DFT results

Hf3Si3N8 [R3, no. 146] / PBEsol / bulk modulus: 161 GPa
WC-type niobium mononitride, -2.4% biaxial strain in the (10-10) plane / PET-OMat-S (machine-learned potential) / mean atomic volume: 11 Å^3/atom; vs experimental value: unstrained NbN (P-6m2): volume = 10.44 Å³/atom (diffraction)
HfZrTi2O8 [C2/m, no. 12], -0.5% biaxial strain in the (100) plane / PBE / harmonic average of the effective mass of holes over crystal directions: 1.982 m_e
barium titanium trisulfide [Pm-3m, no. 221] / SCAN / formation enthalpy: -1.9 eV per atom
CsCl-type caesium bromide, -2.4% biaxial strain in the (110) plane / LDA / lowest optical phonon frequency at Γ (imaginary shown as negative): 80.59 cm^-1
Cs3FeF6 [Fm-3m, no. 225] / SevenNet-0 (machine-learned potential) / mean atomic volume: 22 Å^3/atom
CrOBr, sheet, on the lattice of CrOCl / MACE-MPA-0 (machine-learned potential) (remark: without LO-TO splitting) / maximum zone-center phonon frequency (no LO-TO splitting): 474 cm^-1
HfPtSe4 [C2/m, no. 12], +3.6% biaxial strain in the (100) plane / r2SCAN+rVV10 / DOS near EF (about ±0.2 eV): 0.104 states/eV per atom